Simulation summary

dimolybdenum boride (space group P-31m)
functional: LAK
calculated band gap: 0.0 eV
measured: Mo2B (I4/mcm): band gap 0 eV (a metal, no gap)

InAl3AsBi3 (space group Amm2), with the lattice vectors of InAl3AsSb3
functional: HSE06
calculated band gap: 0.3 eV

rutile tantalum(IV) oxide (space group P42/mnm)
functional: vdW-DF-cx
density of states within about 0.2 eV of the Fermi level: 0.411 states/eV per atom

Sn2PtSeS5 (space group Cm)
functional: OFR2
mean electron mass: 0.59 m_e

Rh4ZnGe2 (space group P4/mmm)
functional: PBEsol
volume: 14 Å³/atom

IrCuZnAl (space group I-4m2), with the lattice vectors of IrCuZnGa
functional: r²SCAN
lowest optical phonon at the zone centre (negative if imaginary): 100.9 cm⁻¹

Ba2CaZn3O3S3 (space group R3), -1.5% biaxial strain in the (0001) plane
functional: MS1
volume: 20 Å³/atom

HfAuAl (space group F-43m)
functional: MS2
volume: 20 Å³/atom